GGA-PBE predicts that NaLi2CuTiSe4 [P-42m, #111] ((001) in-plane biaxial strain of -3%) has a V/N of 24.2 A^3/atom.

Experimentally, unstrained FeWO4 (P2/c) has a volume of 11.66 Å³/atom (diffraction). GGA-PBE gives wolframite-type FeWO4 (+1.6% [001] uniaxial strain) a V/N of 11.4 A^3/atom.

Experiment gives Cu (Fm-3m) at ambient pressure a volume of 11.81 Å³/atom (diffraction). GFN1-xTB (tight binding) gives fcc Cu (under 9 GPa pressure) a V/N of 12.7 A^3/atom.

As measured, Bi (R-3m) has a volume of 35.38 Å³/atom (diffraction). GGA-PBEsol gives Bi [Fm-3m] (remark: doubtful) a V/N of 30.2 A^3/atom.

PET-OMat-S (machine-learned potential) gives ordered PbSe0.5Te0.5 [Cm, #8] a V/N of 32.9 A^3/atom.

GGA-PBEsol predicts that MoNbCrN3 [Imm2, #44] has a V/N of 9.7 A^3/atom.

MACE-MPA-0 (machine-learned potential) gives ordered Ge0.5Si0.5ZrO4 [Cmm2, #35] a V/N of 11.0 A^3/atom.

When unstrained Ga2O3 (C2/m) is measured, the volume is 10.44 Å³/atom (273 K, diffraction). MACE-MPA-0 (machine-learned potential) predicts that alpha-Ga2O3 (+2.4% [0001] uniaxial strain) has a V/N of 10.1 A^3/atom.

GGA-PBE predicts that Sn2PbP2 [P-4m2, #115] has a V/N of 25.5 A^3/atom.

r²SCAN predicts that ordered Sn0.125Si0.875 [P-43m, #215] (+1% [110] uniaxial strain) has a V/N of 21.8 A^3/atom.

MACE-MPA-0 (machine-learned potential) predicts that Ga3AlP3As [Cm] (+1.5% uniaxial strain along [010]) has a V/N of 21.7 A^3/atom.

GGA-PBEsol predicts that Cs2ZrBr3I3 [R3m, #160] ((0001) in-plane biaxial strain of +3%) has a V/N of 41.0 A^3/atom.